Formula, Space group, Case, Functional, Average volume per atom [Å^3/atom], experiment
Cd7S3SeTe3, R3m, -, DFT (PBEsol), 23.2, -
CuInSn6, R-3, -3.6% uniaxial strain along [1-100], optB88-vdW, 27.0, -
triiron boride, I-42m, -2.4% (100) biaxial strain, PET-OMat-S (machine-learned potential), 9.3, -
Bi5S4SbTe5, P3m1, -, r2SCAN+D3(BJ), 30.4, -
AsBa2BiCu2, P-6m2, "P-6m2 site ordering, fraction of unlike pairs = 50%", DFT (PBEsol), 27.1, -
cubic BaTiO3, Pm-3m, -0.8% biaxial strain in the (001) plane, PET-MAD-S 1.6 (machine-learned potential), 12.6, unstrained BaTiO3 (Pm-3m): volume = 12.87 Å³/atom (diffraction)
Hf3N8Sc3V, R-3m, -, DFT (PBEsol), 11.4, -
AgNi4Pd, F-43m, -, DFT (PBEsol), 12.1, -
AlGaMgS3Se, Cc, -, DFT (r2SCAN), 22.9, -
ordered Cd0.5Zn0.5Se0.75Te0.25, P3m1, -, PET-OMat-S (machine-learned potential), 28.2, -
Ag8AuIn3, R3m, -, hybrid DFT (HSE06), 20.1, -
Cd4GeHfO8, C2/m, -, DFT (PBEsol), 13.4, -